r²SCAN predicts that TiAuIn [P63/mmc, #194] (spin polarisation off) has an atomic volume of 18 Å³/atom.
r²SCAN predicts that Ti7C2O3N2 [R-3m, #166] has a modulus of rigidity of 147 GPa and an elastic modulus (E) of 368 GPa.
r²SCAN gives LiS4 [C2, #5] a formation energy per atom of -0.4 eV atom⁻¹.
r²SCAN predicts that Cs2MgSn3O8 [R-3m] has an atomic volume of 17 Å³/atom.
HSE06+D3 predicts that YOF [P-3m1, #164] has a calculated E_g of 6.7 eV. As measured, YOF (R-3m) has a band gap of 7.2 eV (powder).
r2SCAN+U gives Ni4Mn5F18 [P42/mnm, #136] a calculated smallest direct gap of 3.72 eV.
G0W0 with spin-orbit coupling gives scheelite-type BaWO4 [I41/a] a calculated E_g of 7.2 eV.
r²SCAN gives YAuIn [F-43m, #216] a modulus of rigidity of 11 GPa and an elastic modulus (E) of 30 GPa.
PBEsol+DMFT at 600 K, paramagnetic predicts that NaFe2VS4 [Cm, #8] (double counting: following, kelvin: 600) has a gap in the paramagnetic DMFT spectral function of 0.4 eV, a largest PM-state long-lived site magnetic moment along one axis calculated with DMFT of 3.0 μ_B and a largest instantaneous local magnetic moment along one axis from DMFT of 3.13 μ_B.
HSE06 gives Ca3Al2As4 [C2/c, #15] a calculated E_g of 1.7 eV.
HSE06 predicts that chalcopyrite GaSb0.5As0.5 has a calculated smallest direct gap of 1.07 eV. Measurements on GaSb0.5As0.5 (alloy, F-43m) find a band gap of 0.81 eV.
rev-vdW-DF2 gives Pb2TeI2 [R-3m] a magnetic moment of 0.0 μB per atom.